CaMnSi₂O₆ in R-3 (uniaxially strained by -3% along [11-20]) was studied in r2SCAN+rVV10, where its net magnetic moment equals 0.50 μB/atom.

Ca₄PCl₅ in C2/m (uniaxially strained by -1% along [100]) was studied in r2SCAN, where its energy relative to the unstrained cell equals 0.596 meV/atom and its uniaxial stress, positive in tension equals -0.703 GPa.

Within RS-DDH, beryllium hydride in I-42d (uniaxially strained by -3.6% along [100]) is found to have a theoretical smallest direct gap of 8.129 eV.

Within HSE06+D3(BJ), PtS2 in P63mc is found to have a theoretical band gap of 1.51 eV. When PtS2 (P-3m1) is measured, the band gap is 0.95 eV.

Zr3Pt2RhZn3 in P-62m was studied in r2SCAN+SOC, where its volume equals 17.1 Å³/atom.

Within HSE06, Ba₃La in Cmmm is found to have a volume of 56.8 Å³/atom.

magnesium indium selenide in I-42m (under biaxial strain of +1.6% in the (110) plane, other dimensions fixed) was studied in TASK, where its theoretical smallest direct gap equals 2.280 eV.

Within PBEsol, potassium azide in P4/mmm (remark: without LO-TO splitting) is found to have a highest zone-center phonon frequency of 2141 cm-1. When KN3 (I4/mcm) is measured, the highest zone-centre phonon is 2030 cm⁻¹ (powder, IR spectroscopy).

Within mBEEF, HgTlAlSeTe₃ in P1 is found to have a volume of 33.7 Å³/atom.

Within HSE06, Sn₂SeS₃ in R-3m is found to have a theoretical smallest direct gap of 1.576 eV.

Within r2SCAN+rVV10, InGeTe in C2/m is found to have a volume of 31.1 Å³/atom.

Within LDA, AgMgSn in I4mm (on the lattice of AgInSn) (remark: doubtful) is found to have a mean Fermi velocity of 10.04 10⁵ m/s.

Within r2SCAN, barium telluride in Pm-3m (remark: without LO-TO splitting) is found to have a highest zone-center phonon frequency of 69 cm-1.

Within SevenNet-0 (machine-learned potential), PtIn2 in I4/mcm is found to have a volume of 21.5 Å³/atom. In experiments on PtIn2 (Fm-3m), the volume is 21.48 Å³/atom (diffraction).

Mg₂YSnN in P4/mmm was studied in PBEsol (remark: doubtful), where its resistivity from phonons at 300 K (in the basal plane) equals 30.35 μΩ cm, its resistivity from phonons at 300 K (along c) equals 105.0 μΩ cm, its electron-phonon coupling constant λ equals 0.095 and its electrons' mean free path at 300 K equals 27.84 nm.

Within r2SCAN, LaPdSi in P-6m2 (-2.4% uniaxial strain along [1-100]) is found to have a mean transverse strain of 0.983 %.